First-principles data

When Cu3Ba2LuO6 (P4/mmm, No. 123) is calculated with r2SCAN, the a-axis length is 3.823 angstrom, the unit-cell edge length c is 11.93 angstrom, the density is 7.013 g/cm3, the average distance from each atom to its closest neighbor is 2.065 angstrom, the shortest Ba nearest-neighbour distance is 2.756 angstrom and the d_max from Ba to its first coordination shell is 2.941 angstrom. As measured, Cu3Ba2LuO6 (P4/mmm) has a = 3.84, c = 11.841 Å (diffraction).

We ran WC on Mo2VZrSi4 (Pmm2, No. 25) and found that its calculated band gap is 0.0 eV.

When FeNa2O3 (Cmc21, No. 36) (-0.5% biaxial strain in the (001) plane) is calculated with PW91, the magnetization M is 0.0 μB per atom.

We ran MACE-MPA-0 (machine-learned potential) on CoSi (Pmmn, No. 59) and found that its formation enthalpy is -0.4 eV per atom. Experiment gives CoSi (FeSi type, P213) a formation enthalpy of -24 kcal/mol, or -0.52 eV/atom.